Calculated properties

r²SCAN+rVV10 shifted to the HSE06 gap predicts that C8H10FN3O5 (P21, monoclinic) has a direct optical absorption onset E_onset at 1 μm⁻¹ of 4.57 eV, a calculated absorption edge offset above E_g of 0.01 eV, a direct optical absorption onset E_onset at 10 μm⁻¹ of 4.70 eV, a direct-transition absorption coefficient α(589 nm) of 0.00 per μm and an ideal PCE at 0.5 μm absorber thickness (direct transitions only) of 0.0 %.

r2SCAN predicts that Au2Sr2Ba (P4/mbm, tetragonal) has an ε_2 at 3 eV excluding the intraband (Drude) term of 6.7 and an ε_2 at 5 eV excluding the intraband (Drude) term of 4.7.

r2SCAN gives SnPt8La2 (Amm2, orthorhombic) a DOS at E_F with SOC of 0.51 per eV per atom.

r²SCAN+rVV10 predicts that BiPdLa (P63mc, hexagonal) has a DOS at E_F with SOC of 0.09 per eV per atom.

r2SCAN predicts that YMnRh2 (Fm-3m) has a formation energy of -0.62 eV per atom.

r2SCAN gives Pd12TaMg3 (P4/mmm, tetragonal) an average volume per atom of 15.2 Å³/atom.

r2SCAN predicts that Al12CoFe (Amm2, orthorhombic) has a Fe 3d electron count per atom (filled states) of 7.2, an occupied Fe 3d band centre relative to E_F of -2.06 eV, a Co 3d electron count per atom (filled states) of 8.1, an occupied Co 3d band centre relative to E_F of -2.46 eV, an Al 3p electron count per atom (filled states) of 2.1 and an occupied Al 3p band centre relative to E_F of -4.65 eV.

r2SCAN predicts that Pd3PrS4 (Pm-3n, cubic) has an average volume per atom of 19.2 Å³/atom.

HSE06 gives Bi2GaAu3 (Imm2, orthorhombic) a calculated band gap including spin-orbit coupling of 0.00 eV.

r²SCAN+rVV10 predicts that boron triiodide (P63/m, hexagonal) has a bulk modulus divided by modulus of rigidity of 1.44, a longitudinal sound velocity of 1.92 km/s, a transverse acoustic velocity of 1.15 km/s, an average sound velocity of 1.27 km/s, a Debye characteristic temperature of 113 K and an amorphous limit of the lattice thermal conductivity of 0.21 W/m-K.

r2SCAN predicts that SnNa6O5 (I4mm, tetragonal) has an electron density-of-states effective mass of 0.36 m₀, an electron effective density of states (Nc) at 300 K of 5.4e+18 cm⁻³, a ΔE to next CB of 3.88 eV, an effective mass (holes) of 4.2 m₀, a density of states effective mass of holes of 4.1 m₀ and an effective density of states in the valence band at 300 K of 2.1e+20 cm⁻³.

r2SCAN gives BaIr2Sn2 (I4/mmm) a DOS at the Fermi level of 0.27 per eV per atom.

r²SCAN+rVV10 gives AcCsSe2 (R-3m, rhombohedral) an E(VB) − E(VB−1) of 0.00 eV.

r2SCAN gives AgHfGe2O7 (C2) a Ge 4p electron count per atom (filled states) of 0.9, an occupied Ge 4p band center relative to the valence band maximum of -4.32 eV, an O 2p electron count per atom (filled states) of 5.0 and an occupied O 2p band center relative to the valence band maximum of -2.63 eV.

r2SCAN gives PdAgLiF6 (P-31c, trigonal) an Ag 4d electron count per atom (filled states) of 9.8, an occupied Ag 4d band center relative to the valence band maximum of -0.90 eV, a Pd 4d electron count per atom (filled states) of 7.6, an occupied Pd 4d band center relative to the valence band maximum of -4.25 eV, a F 2p electron count per atom (filled states) of 5.6 and an occupied F 2p band center relative to the valence band maximum of -4.13 eV.

r²SCAN+rVV10 predicts that C5H12Cl2N4OZn (P-1, triclinic) has a mean Bader effective charge Q_B of Zn of 1.20 e, a mean Bader effective charge Q_B of C of 0.75 e, a mean Bader effective charge Q_B of O of -0.83 e, a mean Bader effective charge Q_B of N of -1.18 e, a mean Bader effective charge Q_B of H of 0.16 e and a mean Bader effective charge Q_B of Cl of -0.69 e.

r2SCAN gives Ga3Pt4NiY2 (P-4m2, tetragonal) an ε_2 at 0.5 eV excluding the intraband (Drude) term of 77, an ε_2 at 0.75 eV excluding the intraband (Drude) term of 50, an ε_2 at 1 eV excluding the intraband (Drude) term of 39, an ε_2 at 1.25 eV excluding the intraband (Drude) term of 31, an ε_2 at 1.5 eV excluding the intraband (Drude) term of 24 and an ε_2 at 2 eV excluding the intraband (Drude) term of 17.

r2SCAN gives Zr2Se (P63/mmc, hexagonal) an average volume per atom of 21.9 Å³/atom. Experiment gives Zr2Se (Pnnm) a volume of 19.91 Å³/atom (diffraction).

r²SCAN+U gives CrLa2O5 (Pnma, orthorhombic) an electron band mass of 17.00 m₀.

r2SCAN gives Ti3Fe2 (P4/mmm) a Ti 3d electron count per atom (filled states) of 2.9, an occupied Ti 3d band centre relative to E_F of -1.92 eV, a Fe 3d electron count per atom (filled states) of 7.0 and an occupied Fe 3d band centre relative to E_F of -1.97 eV.

r2SCAN gives PtRhLaGe2 (P4/nmm, tetragonal) an unscreened Drude plasma energy of 3.89 eV, a lowest principal unscreened plasma frequency of 1.53 eV, a lowest bulk plasmon energy of 13.77 eV, a percentage of solar radiation absorbed by an opaque slab of 44 %, a daylight transmittance of a 10 nm film of 29 % and a hyperbolic spectral bandwidth Δ(ħω) of 0.00 eV.

r²SCAN+U predicts that FeMgCa2Si4O12 (C2, monoclinic) has a mass density of 3.46 g cm⁻³.

r2SCAN gives Fe2Y5B6 (R-3m, rhombohedral) a plasma energy of 1.12 eV, a v_F,rms of 1.51 ×10⁵ m/s, a ρ_0λ product of 64.3 ×10⁻¹⁶ Ω m², an ω_p,min of 1.02 eV, a maximum plasma frequency of 1.17 eV and a product of bulk resistivity and mean free path (ρ_0λ) along the optimal axis of 59.0 ×10⁻¹⁶ Ω m².

r²SCAN+rVV10 gives C12H22IPSi (P21) a formation energy of -0.16 eV per atom.